Calculated properties

Formula, Symmetry, System, Method, Remark, Result, observed
LiHS, Pmc21, -, PET-OMAD-S+D3(BJ) (machine-learned potential), -, atomic volume 14.2 Å3/atom, volume = 15.81 Å³/atom (diffraction)
rhombohedral Cd₂AlBiO₆, "R3, rhombohedral", -, SevenNet-0 (machine-learned potential), without LO-TO splitting, ω_max(Γ) 601 cm^-1, -
triclinic Lu₂ScCuO₆, "P1̄, triclinic", -, WC, -, theoretical band-gap energy 0.63 eV, -
cubic double perovskite Ba₂BiTaO₆, -, -, DFT-HSE06, -, atomic volume 15.9 Å3/atom, -
orthorhombic VMoWReSe₈, "Pmm2, orthorhombic", -, OFR2, -, mean density of states in a window of roughly ±0.4 eV centred on EF 0.445 states/eV per atom, -
Ag2GeSTe2, Cmc21, +1.6% uniaxial strain along [100], DFT-r2SCAN, -, longest Ag bond length in the first coordination shell 2.901 Å; average Poisson strain -0.602 %, -
MnRu2PtNi4, P4/mmm, -, PBEsol+SOC, -, theoretical band-gap energy 0.00 eV, -
orthorhombic LaCoIr, "Imma, orthorhombic", -, MACE-MPA-0 (machine-learned potential), without LO-TO splitting, ω_max(Γ) 189 cm^-1, -